Simulation summary

HSE06 hybrid DFT predicts that NaIn2Cl3 in Cmmm has a calculated VBM–CBM gap of 1.13 eV.

r2SCAN meta-GGA predicts that BaLi₄Sb₂ in #166 has a calculated VBM–CBM gap of 0.87 eV.

HSE06 hybrid DFT predicts that Sr₃H₃I₂Br in #25 has a calculated VBM–CBM gap of 4.26 eV.

DD-r2SCANH with spin-orbit coupling predicts that PbBaS₂ in #123 has a calculated VBM–CBM gap of 1.13 eV.

r2SCAN meta-GGA gives PdTa₂Ge₂ in #139 a calculated VBM–CBM gap of 0.00 eV.

HSE06 hybrid DFT predicts that ZnBe2S3 in Imm2 has a calculated VBM–CBM gap of 3.99 eV.

G0W0 with spin-orbit coupling predicts that Ga₂BaPH₂ in #8 has a calculated VBM–CBM gap of 1.76 eV.

HSE06 hybrid DFT predicts that V₂O₅ in #62 has a calculated VBM–CBM gap of 3.56 eV. In the lab, V2O5 (orthorhombic, Pmmn) shows a band gap of 2.24 eV (semiconducting state, below transition temperature).

HSE06 hybrid DFT gives NaGeBrF₂ in #11 a calculated VBM–CBM gap of 4.89 eV.

HSE06 hybrid DFT gives calcite-type AlBO₃ a calculated VBM–CBM gap of 7.95 eV.

HSE06 hybrid DFT gives TiO₄Se in #2 a calculated VBM–CBM gap of 3.81 eV.

HSE06 hybrid DFT predicts that CuBO₂ in #9 has a calculated VBM–CBM gap of 3.22 eV.

HSE06 hybrid DFT gives Li3NbS4 in P-43m a calculated VBM–CBM gap of 3.79 eV.

DD-r2SCANH with spin-orbit coupling predicts that Cs2WO4 in Pnma has a calculated VBM–CBM gap of 8.52 eV.

G0W0 with spin-orbit coupling predicts that LiScSe2 in I41/amd has a calculated VBM–CBM gap of 2.21 eV.

HSE06 hybrid DFT predicts that K3YBi2 in P63mc has a calculated VBM–CBM gap of 0.79 eV.

HSE06 hybrid DFT gives Ga₂S₃ in #36 a calculated VBM–CBM gap of 1.80 eV. When Ga2S3 (α, monoclinic, Cc) is measured, the optical gap is 3.44 eV.

B3LYP gives WNb₅ in #65 a calculated VBM–CBM gap of 0.00 eV.

HSE06 hybrid DFT gives TiBa₂O₄ in #42 a calculated VBM–CBM gap of 3.63 eV.

DD-r2SCANH with spin-orbit coupling gives Zn₂PCl in #26 a calculated VBM–CBM gap of 3.55 eV.

r2SCAN+rVV10 predicts that Na₃As in #225 has a calculated VBM–CBM gap of 0.90 eV.

HSE06 hybrid DFT predicts that AgNaF₄ in #12 has a calculated VBM–CBM gap of 3.54 eV.

r2SCAN+rVV10 gives NaK₃O in #194 a calculated VBM–CBM gap of 0.00 eV.

G0W0 with spin-orbit coupling gives AgSbP2Se6 in P21 a calculated VBM–CBM gap of 1.79 eV.

DD-r2SCANH with spin-orbit coupling gives fresnoite (TiBa₂Si₂O₈) a calculated VBM–CBM gap of 7.66 eV.

HSE06 hybrid DFT gives BiPbO₂Cl in #107 a calculated VBM–CBM gap of 2.80 eV. In experiments on BiPbO2Cl (alloy, I4/mmm), the band gap is 2.55 eV (optical absorption edge).

r2SCAN meta-GGA predicts that Ni₂LaP₂ in #139 (no spin) has a calculated VBM–CBM gap of 0.00 eV. In experiments on Ni2LaP2 (I4/mmm), the band gap is 0 eV (a metal, no gap).

r2SCAN+rVV10 predicts that CuHfGeAs in #129 has a calculated VBM–CBM gap of 0.00 eV.

HSE06 hybrid DFT predicts that Bi₃Mg₄Na₄Sb in #99 has a calculated VBM–CBM gap of 0.99 eV.

HSE06 hybrid DFT predicts that HfMgF₆ in #148 has a calculated VBM–CBM gap of 10.29 eV.

HSE06+D3 predicts that ThGeTe₄ in #36 has a calculated VBM–CBM gap of 1.09 eV.

HSE06 hybrid DFT gives TeO2 in Pmc21 a calculated VBM–CBM gap of 4.32 eV. Measurements on TeO2 (amorphous) find an optical gap of 3.79 eV (UV optical absorption).